First-principles data

## N2 O1 Zr2 (space group P2_1/m, #11)
PET-MAD-S 1.6 (machine-learned potential) results
lowest Γ-point phonon frequency excluding acoustic modes (imaginary reported as negative): -29.14 cm⁻¹

## Al1 Cu2 Ga1 O4 (space group P2/m, #10), under 2.5 GPa
PBE+D3 results
theoretical direct band gap: 1.274 eV

## HfSnS4 (space group Imma)
SCAN results
me*: 0.24 m₀

## KAgIn2Se4 (space group I-4), at 8 GPa
PBE results
ρ: 5.991 g/cm³
average nearest-neighbor distance ⟨dNN⟩: 2.629 Å
shortest K nearest-neighbour distance: 3.107 Å
longest K–neighbour distance in the first coordination sphere: 3.107 Å
(V − V0)/V0: -25.43 %

## Ca2 O6 Sn1 Zr1 (space group P4/mmm, #123)
PBEsol results
formation energy from the elements: -2.70 eV atom⁻¹

## Al1 In3 O6 (space group R3, #146), -2.4% equibiaxial strain in (10-10)
PBE results
average volume per atom: 11.6 Å³/atom

## tetragonal trizinc diphosphide
PET-OMat-S+D3(BJ) (machine-learned potential) results
average volume per atom: 18.0 Å³/atom
lab value: volume 18.59 Å³/atom (diffraction)

## Co3 Ni1 Ru1 Si10 (space group Cm, #8), under 8 GPa
r²SCAN+rVV10 results
remark: doubtful: the cells may differ in a second way, such as a distortion that only some of them made, so their differences needn't come from the stated change
density of electronic states g(E) within roughly 0.4 eV on either side of the Fermi level: 0.254 states/eV per atom

## NbWMo2S8 (space group Pmm2), +0.8% uniaxial strain along [100]
rev-vdW-DF2 results
theoretical electronic band gap: 0.00 eV

## sodium iodide (space group Fm-3m, #225)
r2SCAN results
bulk modulus K: 17 GPa
lab value: bulk modulus 17.9 GPa (4.2 K)

## InSb3Se3Te3, sheet, on the lattice of BiSb3Se3Te3
PBEsol results
average nearest-neighbor distance ⟨dNN⟩: 2.836 Å
geometric thickness (center to center of the outermost atoms): 7.156 Å
average nearest-neighbor distance at the 6-coordinate In site: 2.935 Å

## Ge2 Se3 Sn1 (space group I4/mmm, #139)
PBEsol results
lowest Γ-point phonon frequency excluding acoustic modes (imaginary reported as negative): -76.45 cm⁻¹

## Cu2SnSiO6 (space group R3)
PBEsol results
average volume per atom: 10.1 Å³/atom

## iron monoxide (space group P4_2/mmc, #131), using the CuO cell parameters
PBE results
density of electronic states g(E) within roughly 0.2 eV on either side of the Fermi level: 1.283 states/eV per atom
average Fermi velocity: 1.655 10⁵ m/s
DOS spin polarization near EF: -51.96 %
largest local magnetic moment (spin contribution): 2.499 μB
lab value: FeO (Fm-3m): ordered moment 4.03 μB (for Fe, for the composition Fe₀.₉₉O, at 8 K, by neutron diffraction, on a powder)

## Pb2 Se1 Te1 (space group R-3m, #166)
PBEsol results
ρ: 8.369 g/cm³
average nearest-neighbor distance ⟨dNN⟩: 3.102 Å
lattice parameter a: 4.434 Å
c: 21.71 Å
average nearest-neighbor distance at the 6-coordinate Pb site: 3.136 Å

## tin(IV) oxide (space group P3_121, #152), under 5 GPa
PBEsol0 results
theoretical direct band gap: 3.583 eV
lab value: SnO2 (rutile, P42/mnm) at ambient pressure: band gap 3.7 eV (0 K)

## ScInN2 (space group P4/mmm)
r2SCAN results
average volume per atom: 12.1 Å³/atom

## Ba6 N2 P1 Sb1 (space group P4/mmm, #123)
PBEsol results
remark: without LO-TO splitting
highest Γ-point phonon frequency: 353 cm⁻¹

## Ge1 Mo1 Si7 W3 (space group Amm2, #38), +3% equibiaxial strain in (010)
PET-OMat-S (machine-learned potential) results
average volume per atom: 14.4 Å³/atom

## Mn2Fe3PdNi4 (space group P4mm), +0.5% uniaxial strain along [110]
SevenNet-0 (machine-learned potential) results
average volume per atom: 12.0 Å³/atom

## Ge3 Si3 Y10 (space group P-62m, #189), ε_[0001] = -0.75%, uniaxial
PBE results
average volume per atom: 24.8 Å³/atom

## Ge1 Ir3 La1 Si1 (space group P-6m2, #187)
PW91 results
density of electronic states g(E) within roughly 0.4 eV on either side of the Fermi level: 0.291 states/eV per atom

## AuSn4 (space group Ccce)
PET-MAD-S 1.6 (machine-learned potential) results
average volume per atom: 25.6 Å³/atom
lab value: AuSn4 (Aea2): volume 24.84 Å³/atom (diffraction)

## AlSi2NbO8 (space group I-4m2)
r2SCAN results
theoretical electronic band gap: 3.54 eV

## Ge5Si3 (space group Cm)
mBJ results
theoretical electronic band gap: 1.11 eV

## anhydrite (anhydrous calcium sulfate), +0.5% equibiaxial strain in (100)
optB88-vdW results
hole eff. mass (directional harmonic avg.): 3.175 m₀
strain energy: 0.373 meV per atom
direction-averaged in-plane stress σip (positive for tension): 0.902 GPa

## CdS (space group P63mc), -0.75% uniaxial strain along [0001]
PBEsol results
average volume per atom: 24.5 Å³/atom
lab value: unstrained CdS (F-43m): volume 24.81 Å³/atom (diffraction)

## cubic SbRb3 (space group Fm-3m, #225)
BLYP results
formation energy from the elements: -0.51 eV atom⁻¹

## hafnium germanate (space group P-4m2, #115)
r2SCAN results
formation energy from the elements: -2.61 eV atom⁻¹

## In2 P1 Sb1 (space group R3m, #160), using the In2PAs cell parameters
HSE03 results
theoretical electronic band gap: 0.00 eV

## Ge3 N8 Si3 (space group Imm2, #44), under +2.25% shear between [001] and [010]
PBE+D3 results
theoretical direct band gap: 1.998 eV

## LaCrGe3 (space group P63/mmc)
LDA results
magnetic moment per atom: 0.25 μ_B/atom
lab value: saturation moment per atom 0.24 μB (hexagonal, magnetization)